DFT results

## AgCuCdAlSe4 (space group I-4)
r2SCAN+rVV10 results
ρ: 5.41 g cm⁻³
signed distance to the hull of all other phases (positive above): 47 meV/atom
atomisation energy per atom: 3.44 eV atom⁻¹
density of states at the Fermi level: 0.74 per eV per atom

## Tm2ReAl3 (space group P6_3/mmc)
r2SCAN results
enthalpy of formation: -0.5 eV atom⁻¹

## CuIn4Se6 (space group P3_1), temperature: 300
Boltzmann equation in PET-MAD, on a structure that the potential relaxed and DFT didn't results
fractional contribution of the wave-like channel to κph at T = 300 K from the BTE using a machine-learning potential (MLP): 17.48 %
τ_4ph⁻¹/τ_tot⁻¹ for heat-carrying phonons at T = 300 K (machine-learned potential, Boltzmann equation): 9.2 %
MLIP-BTE mean free path Λ50 at 50% thermal conductivity accumulation at 300 K: 78.1 nm
MLIP lattice thermal conductivity in the a direction at 300 K from the phonon BTE: 1.00 W/m·K
b-axis lattice thermal conductivity at 300 K (machine-learned interatomic potential, phonon BTE): 1.00 W/m·K
κL,c(300 K) from MLIP + phonon BTE: 1.19 W/m·K

## Pt2AlSi3 (space group P-4m2)
r2SCAN results
cell volume per atom: 16 A^3/atom

## Mn2Fe2PS3 (space group Amm2)
r2SCAN results
calculated energy gap: 0.1 eV

## 2H ε-gallium selenide
r2SCAN with independent particles and HSE06's gap results
polarization anisotropy of the absorption onset: 1.43 eV
high-frequency dielectric constant ε∞ in the independent-particle approximation: 7.39
maximum theoretical power conversion efficiency (PCE) of a solar absorber layer 500 nm thick: 18.4 %
absorption coefficient at 589 nm: 1.14 per μm
observed: electronic permittivity = 7.3 (ε, single crystal, in the basal plane, 298 K, near 1 um, interference fringes)

## YNbN2 (space group R-3m)
r2SCAN results
enthalpy of formation: -1.6 eV atom⁻¹

## Sc2Pt6Ga15 (space group Cmcm), no spin
r2SCAN results
enthalpy of formation: -0.7 eV atom⁻¹

## TmB2C (space group R-3m)
r2SCAN results
remark: 4f moments left out
net magnetic moment μ: 0.0 Bohr magnetons per atom

## Pt2SnO6 (space group C2/m)
HSE06 results
calculated lowest direct bandgap: 2.41 eV
ρ: 8.37 g cm⁻³
signed distance to the hull of all other phases (positive above): 42 meV/atom

## WOF4 (space group I4)
r2SCAN results
cell volume per atom: 14 A^3/atom
observed: WOF4 (C2/m): volume = 14.86 Å³/atom (diffraction)

## Cs2CdSnTe4(011) (space group Fddd)
r2SCAN+rVV10 results
ionization energy: 4.4 eV

## Sn3Ge (space group Pmn21)
PBEsol results
net magnetic moment μ: 0.0 Bohr magnetons per atom

## ZnNb4Se8 (space group F-43m)
r2SCAN+rVV10 results
net magnetic moment μ: 0.0 Bohr magnetons per atom

## Fe2AlSb3O12 (space group Cmmm)
r2SCAN+U results
net magnetic moment μ: 0.0 Bohr magnetons per atom

## Ti4Ag9C3 (space group P-3m1)
phonons alone in r2SCAN, at 300 K results
electron mean free path λ at 300 K (r2SCAN): 18.8 nm

## SnS (space group P4/nmm)
HSE06 with spin-orbit coupling results
calculated energy gap: 0.5 eV
observed: SnS (Pnma): band gap = 1.1 eV

## CaSc3O5 (space group Cmcm)
r2SCAN results
ρ: 4.00 g cm⁻³
signed distance to the hull of all other phases (positive above): 18 meV/atom
atomisation energy per atom: 6.72 eV atom⁻¹
density of states at the Fermi level: 0.22 per eV per atom

## monoclinic lanthanum nickel manganite, double counting: following, bands: r2scan, kelvin: 600, wavelength: 633
r2SCAN+DMFT at 600 K with no U on the anions, paramagnetic, at long wavelengths results
static electronic refractive index (DFT+DMFT): 2.35

## ordered Hf0.5Ti0.5O2 (space group P-1)
r2SCAN results
ρ: 7.40 g cm⁻³
signed distance to the hull of all other phases (positive above): 16 meV/atom
atomisation energy per atom: 7.28 eV atom⁻¹
observed: Hf0.5Ti0.5O2 (Pbcn): density = 7.21 g/cm³

## BeAl2SiN4 (space group I-42m), temperature: 300, grain: 20
r2SCAN results
c-axis lattice thermal conductivity at 300 K from the Boltzmann transport equation with r2SCAN: 118.49 W/m·K

## AgAl3As2Te2 (space group P-4m2), temperature: 300
r2SCAN+rVV10 results
c-axis lattice thermal conductivity at 300 K from the Boltzmann transport equation with r2SCAN: 1.04 W/m·K

## NbTc2Ge (space group Fm-3m)
r2SCAN with the coupling to phonons results
electronic specific heat coefficient γ calculated with r2SCAN: 6.89 mJ/(mol K²)

## SiBCP (space group P3m1), carriers: electrons
PBEsol, with HSE06's band energies results
best-axis electron mobility from a full-matrix-element calculation: 1900 cm2/V·s
electron mobility perpendicular to the c axis in a tetragonal, trigonal or hexagonal crystal: 1100 cm2/V·s
μn (∥ c): 1900 cm2/V·s
electron mobility weighted by the density-of-states effective mass to the power 3/2: 600 cm2/V·s
electron momentum scattering time: 280 fs
n-type Seebeck coefficient magnitude predicted by that model for 10¹⁸ carriers/cm³: 370 μV/K